trigonal Te(0001) surface in P3_121 (11.9-Å-thick slab) was studied in DFT-PBE, where its work function φ equals 5.38 eV. Experiment gives Te (P3121) a work function of 5 eV (photoelectric).

Within PBE+D3(BJ), a two-dimensional (2D) nanosheet of monoclinic ScNbS4 in P2/m (2-layer slab) is found to have a work function φ of 6.11 eV.

tetragonal ZrTi4N5(001) surface in I4/m (8.6-Å-thick slab) was studied in PW91, where its work function φ equals 2.45 eV.

Within rev-vdW-DF2, the (101) surface of CuO in P42/mmc (10.2 Å film) is found to have a work function φ of 5.65 eV. When CuO (C2/c) is measured, the work function is 5.34 eV (photoelectric threshold of semiconductor, surface possibly not fully clean).

Pd(111) surface (8.9-Å-thick slab) was studied in r2SCAN+SOC, where its work function φ equals 5.24 eV. Experimentally, it has a work function of 5.55 eV ((111) face).

Within DFT (LDA), C11b WSi2(001) surface (3.9-Å-thick slab) is found to have a work function φ of 4.71 eV. In the lab, WSi2 (I4/mmm) shows a work function of 4.7 eV (approximate mid-value of reported values).

The (0001) surface of Ti3Al in P63/mmc (11.5 Å film) was studied in DFT (LDA), where its work function φ equals 4.42 eV.

A (111)-oriented film of Sc3In (with a thickness of about 8 Å) was studied in DFT (LDA), where its work function φ equals 3.96 eV.

Within DFT-PBEsol, monoclinic MgCo3O4(100) surface in C2/m (9.5-Å-thick slab) (remark: not the ground state) is found to have a work function φ of 4.13 eV.

The (11-20) surface of NiCu in P-6m2 (6.2 Å film) was studied in DFT-r2SCAN (remark: doubtful), where its work function φ equals 4.51 eV.

Within optB88-vdW, the (11-20) surface of TaNbCN in R3m (6.3 Å film) is found to have a work function φ of 4.27 eV.

Within WC, a (001)-oriented film of IrCoSi2 (with a thickness of about 9 Å) is found to have a work function φ of 4.78 eV.

NaTl-type LiZn(111) surface in Fd-3m (14.2-Å-thick slab) was studied in DFT-r2SCAN, where its work function φ equals 2.95 eV.

Within DFT-PBEsol, the (11-20) surface of TiNbRu4Al2 in R-3m (10.7 Å film) is found to have a work function φ of 4.64 eV.

Within WC, orthorhombic WVO4(010) surface in Cmmm (10.3-Å-thick slab) is found to have a work function φ of 5.00 eV.

Within DFT-PBE, monoclinic PtCu2(100) surface in C2/m (15.8-Å-thick slab) is found to have a work function φ of 4.90 eV.

Within DFT-PBEsol, the (001) surface of TiWAl in Fmm2 (20.9 Å film) is found to have a work function φ of 4.53 eV.

cubic NbC(110) surface in F-43m (10.2-Å-thick slab) was studied in DFT-PBE, where its work function φ equals 3.85 eV. When NbC (Fm-3m) is measured, the work function is 4.1 eV.

monoclinic TiNbGe2Si2(100) surface in C2 (6.5-Å-thick slab) was studied in DFT-PBE, where its work function φ equals 4.26 eV.

hexagonal ZrTi2(11-20) surface in P-6m2 (11.7-Å-thick slab) was studied in DFT-PBEsol, where its work function φ equals 4.34 eV.

rutile IrO2(100) surface (9.0-Å-thick slab) was studied in DFT-PBE, where its work function φ equals 6.26 eV.

rutile WO2(001) surface in P4_2/mnm (6.7-Å-thick slab) was studied in DFT-PBE, where its work function φ equals 3.94 eV. When WO2 (P21/c) is measured, the work function is 4.95 eV.

Within DFT-PBEsol, the (010) surface of IrTe2 in C2/m (4.0 Å film) is found to have a work function φ of 4.42 eV. In the lab, IrTe2 (P-3m1) shows a work function of 5.3 eV (single crystal, (001) face, 298 K, photoemission secondary-electron edge).

Within DFT-PBE, the (100) surface of Sr2PdO3 in Immm (5.4 Å film) is found to have a work function φ of 3.34 eV.